Experiment gives Tl2S (R3) a band gap of 1.12 eV (anti-CdI2-type superstructure, optical absorption). With vdW-DF3-opt2, we obtain for rhombohedral Tl2S (thallium(I) sulfide) (space group R3) a calculated direct gap E_g^dir of 1.04 eV.
In experiments on Be2C (Fm-3m), a = 4.34 Å (CaF2 type). With DFT-r2SCAN, we obtain for antifluorite beryllium carbide a length of lattice vector a of 4.324 Å.
As measured, MgAl2O4 (Fd-3m) has a = 8.09 Å. With DFT-HSE06, we obtain for magnesium aluminate spinel (space group Fd-3m) a length of lattice vector a of 8.079 Å.
Calculations on YbAl2 (space group Fd-3m) with PBE0 yield an E_form of -0.38 eV atom⁻¹.
When IrO2 (P42/mnm) is measured, the formation enthalpy is -241.5 kJ/mol (298 K). With BEEF-vdW, with its ensemble's spread, we obtain for rutile-type iridium oxide an E_form of -0.77 eV atom⁻¹.
In the lab, Pd2ZrGa (Fm-3m) shows a = 6.375 Å (polycrystal, powder XRD). Calculations on cubic Pd2ZrGa (space group Fm-3m) with DFT (LDA) yield a length of lattice vector a of 6.315 Å.
With DFT (LDA), we obtain for K2CuIn3Se6 (space group C2/c) a length of lattice vector a of 11.285 Å, a lattice parameter b of 11.288 Å, a unit cell dimension c of 20.880 Å and a ∠(a, c) of 98.07 degrees.
Experimentally, ZrNi5 (F-43m) has a = 6.707 Å (AuBe5 type, powder). With PBE0, we obtain for AuBe5-type ZrNi5 (space group F-43m) a length of lattice vector a of 6.686 Å.
As measured, TiOCl (Pmmn) has a band gap of 1.8 eV (bulk). With optB88-vdW, we obtain for orthorhombic TiOCl (titanium(III) oxychloride) (space group Pmmn) a calculated electronic band gap of 0.00 eV.
Calculations on spinel zinc cobaltite with DFT-PBE yield a volume per atom of 9.7 Å^3/atom.
Measurements on LiGaO2 (Pna21) find a band gap of 5.6 eV (orthorhombic). With evGW0, we obtain for beta-lithium gallate (at the r2SCAN geometry) a calculated electronic band gap of 6.54 eV.
Calculations on rhombohedral LuFe2O4 (space group R-3m) with vdW-DF2 yield a μ_spin(Fe) of 3.37 Bohr magnetons.
Calculations on monoclinic AlI3 (aluminum iodide) (space group P21/c) with BEEF-vdW yield a calculated direct gap E_g^dir of 3.24 eV.
Experimentally, CsInTe2 (C2/c) has a volume of 42.56 Å³/atom (293 K, diffraction). With SCAN, we obtain for monoclinic CsInTe2 (space group C2/c) a volume per atom of 43.9 Å^3/atom.
When CaNb2O6 (Pbcn) is measured, the static permittivity is 22.8 (298 K, component 11, at 5-500 kHz). With HSEsol, we obtain for orthorhombic CaNb2O6 (calcium metaniobate) (space group Pbcn) a static ε_r of 18.2.
As measured, CuCd(SeO3)2 (P21/c) has a volume of 14.13 Å³/atom (293 K, diffraction). With DFT-PBEsol, we obtain for monoclinic CuCd(SeO3)2 (space group P21/c) a volume per atom of 14.2 Å^3/atom.
Calculations on C49 zirconium disilicide with revPBE+D3 yield an elastic stiffness coefficient c33 of 314 GPa, an elastic stiffness coefficient c44 of 128 GPa and an elastic stiffness coefficient c66 of 130 GPa.
With BLYP, we obtain for zero-dimensional perovskite tetracesium lead hexabromide (remark: the highest of several in any direction) a wavenumber of the LO mode at the zone centre of 112 cm^-1.
Experiment gives KOs2O6 (Fd-3m) a volume of 14.25 Å³/atom (diffraction). With BEEF-vdW, we obtain for KOs2O6 (space group Fd-3m) a volume per atom of 14.8 Å^3/atom.
With r2SCAN0, we obtain for orthorhombic SmBiW2O9 (space group Pnma) an E_form of -2.45 eV atom⁻¹.
With DFT-HSE06, we obtain for monoclinic Bi7O5F11 (space group C2) (remark: it relaxed far from the starting structure) an E_form of -2.03 eV atom⁻¹.
Experiment gives Na3WO4Cl (P4/nmm) a volume of 16.83 Å³/atom (293 K, diffraction). With r2SCAN0, we obtain for tetragonal Na3WO4Cl (space group P4/nmm) a volume per atom of 16.2 Å^3/atom.
Measurements on Tl3VS4 (I-43m) find an optical gap of 1.8 eV (optical transmittance edge). With r2SCANh, we obtain for cubic Tl3VS4 (thallium vanadium sulfide) (space group I-43m) (lattice parameters and atomic positions from r2SCAN+rVV10) a calculated direct gap E_g^dir of 2.70 eV.
Calculations on orthorhombic YAu3 (space group Pmmn) with B3LYP yield an E_form of -0.81 eV atom⁻¹.
In the lab, OsSi (P213) shows a band gap of 0.34 eV (direct). Calculations on B20 osmium monosilicide (at the r2SCAN geometry) with evGW0 yield a calculated electronic band gap of 0.83 eV.
Experimentally, ZnS (F-43m) has a C44 of 43.6 GPa (sphalerite, single crystal, 298 K). Calculations on zinc blende ZnS (space group F-43m) with OFR2 yield an elastic stiffness coefficient c33 of 105 GPa, an elastic stiffness coefficient c44 of 47.7 GPa and an elastic stiffness coefficient c66 of 47.7 GPa.
When TaPt3 (P21/m) is measured, the volume is 15.35 Å³/atom (diffraction). Calculations on monoclinic TaPt3 (space group P21/m) with DFT (LDA) yield a volume per atom of 15.1 Å^3/atom.
Calculations on melilite-type strontium magnesium disilicate with PBE+D3 yield a calculated direct gap E_g^dir of 4.92 eV.
Experiment gives Ba4B11O20F (Cmc21) a = 18.811, b = 10.715, c = 8.603 Å (296 K, diffraction, on the paper's own axes). With DFT-HSE06, we obtain for orthorhombic Ba4B11O20F (space group Cmc21) a length of lattice vector a of 18.883 Å, a lattice parameter b of 10.774 Å and a unit cell dimension c of 8.671 Å.
Measurements on CrPt3 (Pm-3m) find a saturation moment per atom of 0.63 μB (spontaneous magnetization). With r2SCAN+D3, we obtain for L12 CrPt3 (space group Pm-3m) a net magnetic moment μ of 0.73 μB per atom.
Measurements on ZnO (P63mc) find a volume of 11.80 Å³/atom (diffraction). Calculations on wurtzite ZnO (space group P63mc) with DFT-r2SCAN yield a volume per atom of 11.8 Å^3/atom.
Experimentally, LaPO4 (P21/c) has a bulk modulus of 99 GPa (monazite). Calculations on monazite lanthanum phosphate with AM05 yield a K_0 of 107 GPa.